Simulation summary

tetragonal K2FeGeTe4 (I-42m, #121), +1% uniaxial strain along [001] | PBEsol | magnetic moment per atom 0.50 Bohr magnetons per atom
trigonal VMo3S2Se6 (P3m1, #156) | MS-PBEl | magnetic moment per atom 0.08 Bohr magnetons per atom
tetragonal Fe2CoGe (P4/mmm, #123) | r2SCAN | magnetic moment per atom 1.82 Bohr magnetons per atom [measured: Fe2CoGe (F-43m): saturation moment per atom = 1.35 μB (polycrystal, 5 K, SQUID magnetometry at 5 T)]
Sr2MnO2F2 (I4/mmm), on the lattice of Sr2CuO2F2 | MS-B86bl | magnetic moment per atom 0.43 Bohr magnetons per atom
tetragonal Mn3AgAs (P-4m2, #115) | PBEsol | magnetic moment per atom 0.00 Bohr magnetons per atom
VHg2 (I4/mmm) | HSE06 (remark: doubtful: the cell isn't fully relaxed) | magnetic moment per atom 0.00 Bohr magnetons per atom
tetragonal MnCo2Pd (P4mm, #99) | vdW-DF-cx | magnetic moment per atom 1.81 Bohr magnetons per atom
orthorhombic FeRhCo4 (Amm2, #38) | LDA | magnetic moment per atom 1.36 Bohr magnetons per atom
monoclinic Co2RuAl2 (C2/m, #12) | LDA | magnetic moment per atom 0.47 Bohr magnetons per atom
rhombohedral FeAuF6 (R-3, #148) | r2SCAN | magnetic moment per atom 0.38 Bohr magnetons per atom
cubic VInF3 (Pm-3m, #221) | PBEsol | magnetic moment per atom 0.00 Bohr magnetons per atom
tetragonal FeIr2Mg3 (P4/mmm, #123) | HSE06 (remark: not the ground state) | magnetic moment per atom 0.53 Bohr magnetons per atom
trigonal HfNbVN3 (P312, #149) | BEEF-vdW | magnetic moment per atom 0.16 Bohr magnetons per atom
cubic Ru3Al (Fm-3m, #225) | HSE06 | magnetic moment per atom 0.72 Bohr magnetons per atom
Rh3NiGa2 (Cmmm) | LDA | magnetic moment per atom 0.12 Bohr magnetons per atom
tetragonal TiFe3Al2 (P4/mmm, #123) | PBEsol+SOC | magnetic moment per atom 0.22 Bohr magnetons per atom
orthorhombic TaTiCo4Al4 (Cmmm, #65) | PBEsol | magnetic moment per atom 0.53 Bohr magnetons per atom
tetragonal CoNiAg4 (P4/mmm, #123) | BLYP | magnetic moment per atom 0.28 Bohr magnetons per atom
CaPtMnSi2 (I-4m2) | PBEsol | magnetic moment per atom 0.28 Bohr magnetons per atom
hexagonal Co4PtNi (P6/mmm, #191) | LDA | magnetic moment per atom 1.31 Bohr magnetons per atom
tetragonal SrCo2Ge2 (I4/mmm, #139), on the lattice of SrRu2Ge2 | PBEsol+SOC | magnetic moment per atom 0.24 Bohr magnetons per atom
tetragonal Co2AlSi (P4/mmm, #123) | HSE06 | magnetic moment per atom 0.36 Bohr magnetons per atom
tetragonal Ag2CdVTe4 (I-42m, #121), -1.5% uniaxial strain along [001] | HISS (remark: doubtful: it relaxed to a cell whose proportions differ from the given one's by over 8%) | magnetic moment per atom 0.13 Bohr magnetons per atom
WCo2 (Immm) | WC | magnetic moment per atom 0.26 Bohr magnetons per atom